Within PBE, intermetallic LaMn4Sn2 (I4/mcm) is found to have a formation energy of 0.0 eV atom⁻¹.
Within SevenNet-0 (machine-learned potential), BaCaRu2O6 (barium calcium ruthenium oxide) (I-42m) is found to have a formation energy of -1.8 eV atom⁻¹.
BaSi2 (P6/mmm) was studied in PBEsol, where its formation energy equals -0.4 eV atom⁻¹. Measurements on BaSi2 (Pnma) find a formation enthalpy of -140 kJ/mol, or -0.484 eV/atom (powder, Knudsen effusion vapour pressures).
Within PBEsol, intermetallic NiAl5 (C2/m) is found to have a formation energy of -0.2 eV atom⁻¹.